Computed values

## rhombohedral RhKS<sub>2</sub> (R-3m)
LDA results
calculated bandgap energy: 0.0 eV

## orthorhombic Al<sub>6</sub>P<sub>2</sub>As<sub>3</sub>Sb (Pmm2)
PBEsol+D3(BJ) results
calculated bandgap energy: 0.6 eV

## tetragonal MgCa<sub>5</sub> (P4/mmm)
MS1 results
calculated bandgap energy: 0.0 eV

## monoclinic MoV<sub>2</sub>Te<sub>6</sub> (C2/m), uniaxial strain ∥ [010]: -2.25%
HISS results
calculated bandgap energy: 0.0 eV

## rhombohedral graphite (carbon) (R-3m), uniaxial strain ∥ [11-20]: +2%
LDA results
calculated bandgap energy: 0.0 eV
experimental value: unstrained C (diamond, Fd-3m): band gap = 5.5 eV (298 K)

## tetragonal barium metatantalate (P4/mmm)
LC-ωPBE results
calculated bandgap energy: 9.0 eV
experimental value: BaTa2O6 (orthorhombic): band gap = 4.1 eV

## orthorhombic TlKS<sub>3</sub> (Cmc2<sub>1</sub>), [001]–[010] shear strain: +1.12%
HSE06 results
calculated bandgap energy: 1.8 eV

## zinc-blende gallium(III) antimonide (F-43m), [110]–[001] shear strain: +1.5%
PBE0 results
calculated bandgap energy: 1.3 eV
experimental value: unstrained GaSb (zincblende, F-43m): band gap = 0.67 eV (300 K)

## tetragonal InPdNi<sub>2</sub> (P4/mmm)
SCAN results
calculated bandgap energy: 0.0 eV

## hexagonal Ga2S3 (P61), +2% biaxial strain in the (11-20) plane
HSE06 results
calculated bandgap energy: 2.8 eV
experimental value: unstrained Ga2S3 (monoclinic, Cc): band gap = 3.05 eV (single crystal, 300 K, thermoreflectance)

## orthorhombic GaNb<sub>3</sub> (Pmmn)
LDA (VWN) results
calculated bandgap energy: 0.0 eV
experimental value: GaNb3 (Pm-3n): band gap = 0 eV (a metal, no gap)

## rhombohedral PtMnF<sub>6</sub> (R-3), uniaxial strain ∥ [11-20]: +3%
HISS results
calculated bandgap energy: 4.9 eV

## trigonal WTaS<sub>3</sub>Te (P3m1)
GW (G0W0@PBE) results
calculated bandgap energy: 0.0 eV

## rhombohedral In<sub>2</sub>Ag<sub>6</sub>Ca<sub>3</sub>Sr (R3m)
HSE06 results
calculated bandgap energy: 0.0 eV

## monoclinic Al<sub>2</sub>SeS (P2/m)
GW (G0W0@r²SCAN) results
calculated bandgap energy: 2.8 eV

## orthorhombic Al<sub>2</sub>GaScN<sub>4</sub> (Cmmm), uniaxial strain ∥ [100]: +1.5%
HSE06 results
calculated bandgap energy: 3.4 eV

## orthorhombic AuSr<sub>2</sub> (Pnnm)
HISS results
calculated bandgap energy: 0.0 eV

## tetragonal beryllium monoxide (I4/m), +1.5% (001) biaxial strain
TASK results
calculated bandgap energy: 8.9 eV
experimental value: unstrained BeO (P63mc): band gap = 10.6 eV

## antiperovskite SnSr<sub>3</sub>O (Pm-3m), +1.6% [001] uniaxial strain, lateral dimensions fixed
HSE06 results
calculated bandgap energy: 0.2 eV

## tetragonal Pb<sub>5</sub>SSe<sub>2</sub>Te<sub>2</sub> (I4mm)
CAM-B3LYP+SOC results
calculated bandgap energy: 2.6 eV

## tetragonal Sr<sub>5</sub>SSe<sub>4</sub> (I4/mmm), external pressure of 1 GPa
AM05 results
calculated bandgap energy: 2.2 eV

## BaCo2Ge2 (I4/mmm)
LDA+U results
calculated bandgap energy: 0.0 eV

## trigonal CdAgLaSb<sub>2</sub> (P3m1), [11-20]–[1-100] shear strain: +3%
PBEsol results
remark: doubtful: the gap is so narrow that the bands may be crossed or inverted
calculated bandgap energy: 0.1 eV

## AlB2-type tantalum diboride (P6/mmm), uniaxial strain ∥ [11-20]: -2%
PBEsol results
calculated bandgap energy: 0.0 eV
experimental value: unstrained TaB2 (P6/mmm): band gap = 0 eV (metallic, no gap)